{"formula": "wurtzite MgS", "sg": "P63mc", "xc": "MACE-MPA-0 (machine-learned potential)", "V/N [Å3/atom]": 23.2, "measured": "MgS (Fm-3m): volume 17.61 Å³/atom (diffraction)"}
{"formula": "Ni3PbTeO8", "sg": "Fdd2", "xc": "PBE+U", "V/N [Å3/atom]": 13.6}
{"formula": "In2AlPSb2", "sg": "P3m1", "xc": "PW91", "V/N [Å3/atom]": 31.3}
{"formula": "MoPt", "sg": "Pmma", "xc": "EAM (force field)", "V/N [Å3/atom]": 16.0}